Simulation summary

r2SCAN run on rhombohedral LuAu3Al7 in R-3c finished: shear modulus = 66.8 GPa, Young's modulus = 168 GPa, Poisson ratio = 0.26, density = 8.18 g/cm³, hydrostatic bulk modulus = 115 GPa, universal anisotropy index = 0.23
r2SCAN run on Y3Pt2AgIn3 in P-62m finished: shear modulus = 45.6 GPa, Young's modulus = 118 GPa, Poisson ratio = 0.30, density = 9.30 g/cm³, hydrostatic bulk modulus = 97.9 GPa, universal anisotropy index = 0.70
r2SCAN run on ScNiSi2 in Cmcm finished: shear modulus = 65.4 GPa, Young's modulus = 170 GPa, Poisson ratio = 0.30, density = 4.51 g/cm³, hydrostatic bulk modulus = 139 GPa, universal anisotropy index = 0.35
r2SCAN run on cubic Pd6Ag2P in Fm-3m finished: shear modulus = 27.5 GPa, Young's modulus = 77.7 GPa, Poisson ratio = 0.41, density = 10.2 g/cm³, hydrostatic bulk modulus = 149 GPa, universal anisotropy index = 0.20
r2SCAN+rVV10 run on C4H2CsN3O4 in P21/c finished: shear modulus = 8.8 GPa, Young's modulus = 23.3 GPa, Poisson ratio = 0.33, density = 2.83 g/cm³, hydrostatic bulk modulus = 19.2 GPa, universal anisotropy index = 13
r2SCAN run on rhombohedral CaMgIn4S8 in R3m finished: shear modulus = 16.8 GPa, Young's modulus = 46.5 GPa, Poisson ratio = 0.38, density = 3.92 g/cm³, hydrostatic bulk modulus = 66.7 GPa, universal anisotropy index = 2.4
r2SCAN+rVV10 run on triclinic VSbF10 in P-1 finished: shear modulus = 6.8 GPa, Young's modulus = 17.8 GPa, Poisson ratio = 0.30, density = 3.52 g/cm³, hydrostatic bulk modulus = 14.0 GPa, universal anisotropy index = 2.5
r2SCAN+rVV10 run on trigonal ordered MgTe0.8S0.2 in P3m1 finished: shear modulus = 13.4 GPa, Young's modulus = 36.2 GPa, Poisson ratio = 0.35, density = 3.55 g/cm³, hydrostatic bulk modulus = 40.8 GPa, universal anisotropy index = 0.13
r2SCAN run on ramsdellite TiO2 in Pnma finished: shear modulus = 59.8 GPa, Young's modulus = 147 GPa, Poisson ratio = 0.23, density = 3.90 g/cm³, hydrostatic bulk modulus = 81.0 GPa, universal anisotropy index = 2.2; vs lab value: density 3.87 g/cm³ (TiO2-R (ramsdellite)), bulk modulus 309 GPa (quasi-hydrostatic compression in a laser-heated diamond anvil cell); TiO2 (rutile, P42/mnm): shear modulus 113.1 GPa, Young's modulus 283 GPa (ceramic), Poisson's ratio 0.28
r2SCAN run on rhombohedral SrCaMg2Au4 in R-3m finished: shear modulus = 23.2 GPa, Young's modulus = 60.5 GPa, Poisson ratio = 0.30, density = 8.51 g/cm³, hydrostatic bulk modulus = 47.5 GPa, universal anisotropy index = 0.44
r2SCAN run on monoclinic Ir3Te4Se2 in C2/m finished: shear modulus = 56.9 GPa, Young's modulus = 144 GPa, Poisson ratio = 0.27, density = 10.2 g/cm³, hydrostatic bulk modulus = 97.8 GPa, universal anisotropy index = 0.47
r2SCAN+rVV10 run on monoclinic KSn2Se4 in Cm finished: shear modulus = 9.5 GPa, Young's modulus = 24.5 GPa, Poisson ratio = 0.29, density = 4.35 g/cm³, hydrostatic bulk modulus = 19.2 GPa, universal anisotropy index = 1.4; vs lab value: KSn2Se4 (monoclinic): density 4.38 g/cm³ (single crystal, calculated from X-ray cell)
r2SCAN run on Sc3IrGa3Sn2 in P-62m finished: shear modulus = 54.3 GPa, Young's modulus = 136 GPa, Poisson ratio = 0.25, density = 7.30 g/cm³, hydrostatic bulk modulus = 90.3 GPa, universal anisotropy index = 0.24
r2SCAN+U run on Zn2Fe3VO8 in C2/m finished: shear modulus = 72.4 GPa, Young's modulus = 192 GPa, Poisson ratio = 0.33, density = 5.28 g/cm³, hydrostatic bulk modulus = 185 GPa, universal anisotropy index = 0.38
r2SCAN run on rhombohedral Y3HfNi8 in R3m finished: shear modulus = 60.4 GPa, Young's modulus = 159 GPa, Poisson ratio = 0.31, density = 8.65 g/cm³, hydrostatic bulk modulus = 142 GPa, universal anisotropy index = 0.19
r2SCAN run on monoclinic Na3(HSO4)(SO4) in P21/c finished: shear modulus = 19.9 GPa, Young's modulus = 51.1 GPa, Poisson ratio = 0.28, density = 2.43 g/cm³, hydrostatic bulk modulus = 38.2 GPa, universal anisotropy index = 0.27
r2SCAN run on monoclinic CrRh2Se4 in C2/m finished: shear modulus = 40.0 GPa, Young's modulus = 102 GPa, Poisson ratio = 0.28, density = 7.06 g/cm³, hydrostatic bulk modulus = 73.9 GPa, universal anisotropy index = 0.49
r2SCAN+rVV10 run on Ba6PdP in C2/m finished: shear modulus = 7.1 GPa, Young's modulus = 17.8 GPa, Poisson ratio = 0.25, density = 3.83 g/cm³, hydrostatic bulk modulus = 11.4 GPa, universal anisotropy index = 0.72
r2SCAN run on cubic VRuAs in F-43m finished: shear modulus = 62.6 GPa, Young's modulus = 170 GPa, Poisson ratio = 0.36, density = 7.93 g/cm³, hydrostatic bulk modulus = 198 GPa, universal anisotropy index = 0.15
r2SCAN+rVV10 run on monoclinic Y6PTe5 in C2/m finished: shear modulus = 34.2 GPa, Young's modulus = 87.5 GPa, Poisson ratio = 0.28, density = 5.93 g/cm³, hydrostatic bulk modulus = 65.7 GPa, universal anisotropy index = 1.4
r2SCAN run on orthorhombic NbVFe in Imma finished: shear modulus = 75.2 GPa, Young's modulus = 197 GPa, Poisson ratio = 0.31, density = 7.77 g/cm³, hydrostatic bulk modulus = 171 GPa, universal anisotropy index = 0.21
r2SCAN run on scheelite-type BaMoO4 in I41/a finished: shear modulus = 25.7 GPa, Young's modulus = 67.9 GPa, Poisson ratio = 0.32, density = 4.91 g/cm³, hydrostatic bulk modulus = 63.0 GPa, universal anisotropy index = 0.65; vs lab value: density 4.975 g/cm³ (298 K), bulk modulus 56 GPa (scheelite, high-pressure synchrotron powder X-ray diffraction)
r2SCAN run on monoclinic La2Bi2O7 in P21 finished: shear modulus = 37.0 GPa, Young's modulus = 99.3 GPa, Poisson ratio = 0.34, density = 7.77 g/cm³, hydrostatic bulk modulus = 105 GPa, universal anisotropy index = 0.40
r2SCAN run on LiSnF5 in C2/c finished: shear modulus = 11.1 GPa, Young's modulus = 28.1 GPa, Poisson ratio = 0.27, density = 3.68 g/cm³, hydrostatic bulk modulus = 12.0 GPa, universal anisotropy index = 8.0
r2SCAN run on TiGa2 in Cmmm finished: shear modulus = 74.6 GPa, Young's modulus = 184 GPa, Poisson ratio = 0.23, density = 6.72 g/cm³, hydrostatic bulk modulus = 115 GPa, universal anisotropy index = 0.06
r2SCAN run on hexagonal Ca2Mg2CuP3 in P63/mmc finished: shear modulus = 49.2 GPa, Young's modulus = 119 GPa, Poisson ratio = 0.21, density = 2.93 g/cm³, hydrostatic bulk modulus = 66.5 GPa, universal anisotropy index = 0.07
r2SCAN run on monoclinic BaAgZnF7 in P21/c finished: shear modulus = 24.3 GPa, Young's modulus = 64.2 GPa, Poisson ratio = 0.32, density = 5.34 g/cm³, hydrostatic bulk modulus = 59.0 GPa, universal anisotropy index = 0.47
r2SCAN run on cubic BiCu7O12 in Im-3 finished: shear modulus = 93.7 GPa, Young's modulus = 244 GPa, Poisson ratio = 0.30, density = 7.30 g/cm³, hydrostatic bulk modulus = 205 GPa, universal anisotropy index = 0.01
r2SCAN run on MnAu7 in I4/mmm finished: shear modulus = 27.1 GPa, Young's modulus = 76.5 GPa, Poisson ratio = 0.41, density = 17.2 g/cm³, hydrostatic bulk modulus = 147 GPa, universal anisotropy index = 0.66
r2SCAN+rVV10 run on rhombohedral Cs3Ho2Br9 in R-3c finished: shear modulus = 8.1 GPa, Young's modulus = 20.8 GPa, Poisson ratio = 0.29, density = 4.81 g/cm³, hydrostatic bulk modulus = 16.3 GPa, universal anisotropy index = 0.51
r2SCAN+U run on SrCo2O4 in P21/m finished: shear modulus = 87.6 GPa, Young's modulus = 224 GPa, Poisson ratio = 0.28, density = 5.79 g/cm³, hydrostatic bulk modulus = 168 GPa, universal anisotropy index = 0.81
r2SCAN+U+rVV10 run on α-CrF4 in P42/mnm finished: shear modulus = 26.9 GPa, Young's modulus = 64.4 GPa, Poisson ratio = 0.20, density = 3.57 g/cm³, hydrostatic bulk modulus = 22.5 GPa, universal anisotropy index = 5.6; vs lab value: CrF4 (amorphous): density 2.89 g/cm³